Simulation summary

Q: What does DFT (PBEsol) give for Al₄AgNi₃ (112̄0) (R3m) (6.8 Å film)?
A: The average nearest-neighbor distance ⟨dNN⟩ is 2.513 Å, the separation of the film's two opposite outermost atomic planes is 5.752 Å and the shortest interatomic distance is 2.278 Å.

Task: estimate the r2SCAN-L result for TiPt3Se8 (P2/m).
Answer: calculated VBM–CBM gap 0.00 eV

Task: estimate the hybrid DFT (HSE06) result for a P_Se center (4-fold site) in SrSb₂Se₄ (Fdd2) (1 in 16).
Answer: calculated maximum gap around the Fermi energy 1.303 eV and calculated E_gap (HOMO-LUMO) 0.000 eV

Q: What does DFT (r2SCAN) give for CuSc₃Mg₃Ge₂ (101̄0) (P6̄2m) (12.1 Å film)?
A: The calculated VBM–CBM gap is 0.00 eV.

Task: estimate the DFT (PBEsol) result for Ru₅NbTi₄ (P4/mmm).
Answer: stiffness matrix element C33 413.3 GPa, stiffness matrix element C44 92.63 GPa, polycrystalline Poisson's ratio ν (Hill average) 0.304, vL (polycrystal) 6.485 km/s, S-wave velocity of the polycrystalline material 3.438 km/s and Debye temperature ΘD from the average sound velocity 470.6 K

Task: estimate the HSE03 result for CaScCuSe3 (Cmcm).
Answer: calculated maximum gap around the Fermi energy 1.375 eV and calculated E_gap (HOMO-LUMO) 1.375 eV

Task: estimate the r2SCAN+rVV10 result for molybdenum(III) bromide (Pmmn).
Answer: a-axis lattice constant 6.129 Å, lattice parameter b 11.39 Å and c-axis length 6.584 Å
Experimentally, it has a = 6.077, b = 11.442, c = 6.605 Å (X-ray diffraction, on the paper's own axes).

Q: What does DFT (PBEsol) give for Hg₂AgLi₃Si₂Se₈ (P1)?
A: The formation energy from the elements is -0.59 eV atom⁻¹.